Simulation summary

## rhombohedral GdKTe2 (R-3m, rhombohedral)
CAM-B3LYP results
largest local spin magnetic moment μ_spin: 6.884 μ_B

## MgVF6 (P4/mmm), P4/mmm order with 67% unlike pairs
LDA results
largest local spin magnetic moment μ_spin: 0.899 μ_B

## trigonal MnAs2O6 (P-31m, trigonal), spins up-up-down
PBE0 results
largest local spin magnetic moment μ_spin: 4.620 μ_B
energy relative to the ferromagnetically initialized state: -4.517 meV per Mn atom

## monoclinic H4MnO2Cl2 (C2/m, monoclinic), +3% uniaxial strain along [001]
LDA+U results
remark: not the ground state
largest local spin magnetic moment μ_spin: 4.518 μ_B

## CuCrO2 (P63/mmc), spins up-up-down-down
AM05 results
largest local spin magnetic moment μ_spin: 2.795 μ_B
E − E(FM start): -1.557 meV per Cr atom
expt.: CuCrO2 (R-3m): ordered moment 2.8 μB (single crystal, for Cr, 5 K, neutron diffraction)

## tetragonal ordered Sr0.5Ca0.5RuO3 (P4/mmm, tetragonal), on the lattice of SrCaSn2O6
HSE06 results
largest local spin magnetic moment μ_spin: 1.656 μ_B

## C12H14MnN4O14 (P-1), at 1.5 GPa
r²SCAN+rVV10+SOC results
largest local spin magnetic moment μ_spin: 4.190 μ_B
magnitude of the largest atomic orbital magnetic moment: 0.012 μ_B

## hexagonal vanadium ditelluride (P63mc, hexagonal), at 0.5 GPa
rev-vdW-DF2 results
remark: doubtful
largest local spin magnetic moment μ_spin: 0.770 μ_B
magnetocrystalline anisotropy energy (MAE, easy axis positive): -0.164 meV atom⁻¹
volumetric magnetocrystalline anisotropy Kmc (positive for easy axis, negative for easy plane): -1.064 MJ/m³

## rhombohedral GaNiSc2O6 (R3, rhombohedral), on the lattice of Sc2NiAlO6
HSE06 results
largest local spin magnetic moment μ_spin: 1.151 μ_B

## HfZrMoTiO8 (P222), +1.6% uniaxial strain along [010], other dimensions held
HSE06 results
largest local spin magnetic moment μ_spin: 1.227 μ_B
elastic strain energy: 2.945 meV atom⁻¹
uniaxial tensile stress (negative in compression): 5.475 GPa

## tetragonal MnNaCs2ClF5 (I4mm, tetragonal)
HSE06 results
largest local spin magnetic moment μ_spin: 3.754 μ_B

## trigonal GaMnInCl6 (P312, trigonal), spins alternating (10-10) planes
r²SCAN results
largest local spin magnetic moment μ_spin: 4.492 μ_B

## rhombohedral MnGeF4 (R-3m, rhombohedral)
r²SCANh results
largest local spin magnetic moment μ_spin: 4.528 μ_B

## alpha-oxygen (C2/m, monoclinic)
mBJ results
largest local spin magnetic moment μ_spin: 0.891 μ_B

## monoclinic Mn2CaCs2Te4 (C2/m, monoclinic)
r²SCAN results
remark: not the ground state
largest local spin magnetic moment μ_spin: 4.396 μ_B

## orthorhombic Pu2SOF2 (I222, orthorhombic)
r²SCAN results
largest local spin magnetic moment μ_spin: 4.452 μ_B
E − E(P-4m2 order, 33% unlike pairs): -166.0 meV atom⁻¹

## triclinic PtNi3La4O10 (P-1, triclinic), -3% biaxial strain in the (001) plane
HSEsol results
largest local spin magnetic moment μ_spin: 1.709 μ_B

## tetragonal CrLaCl2F4 (I4/mmm, tetragonal), +1% biaxial strain in the (001) plane
HSE12s results
largest local spin magnetic moment μ_spin: 2.901 μ_B

## wolframite-type manganese molybdate (P2/c, monoclinic)
LC-ωPBE results
largest local spin magnetic moment μ_spin: 4.543 μ_B

## cubic MnCr4AgSe8 (F-43m, cubic), -0.8% biaxial strain in the (001) plane
HSE06 results
largest local spin magnetic moment μ_spin: 4.356 μ_B

## orthorhombic MnSc2TeO8 (Cmmm, orthorhombic), spins alternating (001) planes
r²SCAN results
largest local spin magnetic moment μ_spin: 2.871 μ_B
median photon energy hν for optical transitions: 6.457 eV
E − EFM (FM-initialized reference): -0.36 meV per Mn atom

## HgMn3Se3Te (P3m1), spins alternating (11-20) planes
r²SCAN+rVV10 results
largest local spin magnetic moment μ_spin: 4.408 μ_B
E − EFM (FM-initialized reference): -94.62 meV per Mn atom

## KCrSe2 (R-3m)
HSE06 results
largest local spin magnetic moment μ_spin: 3.165 μ_B

## CuMoO4 (Cmcm), +2.4% uniaxial strain along [100], other dimensions held
HLE16 results
largest local spin magnetic moment μ_spin: 0.490 μ_B

## tetragonal FeCs2BrF6 (I4/mmm, tetragonal), +2.4% uniaxial strain along [110], other dimensions held
HSE12 results
largest local spin magnetic moment μ_spin: 4.364 μ_B

## monoclinic chromium(II) chloride (P21, monoclinic)
r²SCAN+rVV10 results
largest local spin magnetic moment μ_spin: 3.556 μ_B
expt.: CrCl2 (distorted rutile, Pnnm): ordered moment 3.86 μB (for Cr)

## Cs2MoI3Br3 (P-3m1), -2% biaxial strain in the (0001) plane
HSE06 results
largest local spin magnetic moment μ_spin: 1.829 μ_B

## Cs2RbCuF6 (Fm-3m)
HSE06 results
largest local spin magnetic moment μ_spin: 1.212 μ_B

## monoclinic Cr2MgCl6 (C2/m, monoclinic)
HSE06 results
largest local spin magnetic moment μ_spin: 3.600 μ_B

## MgMn2PbO6 (R3)
HSE06 results
largest local spin magnetic moment μ_spin: 3.443 μ_B

## orthorhombic FeGe2SeTe2 (Immm, orthorhombic)
HSE06 results
remark: not the ground state
largest local spin magnetic moment μ_spin: 3.544 μ_B

## Ba2UMnS6 (Fm-3m), +1.5% uniaxial strain along [110]
GGA-PBEsol results
largest local spin magnetic moment μ_spin: 3.648 μ_B
elastic strain energy: 1.184 meV atom⁻¹
uniaxial tensile stress (negative in compression): 1.064 GPa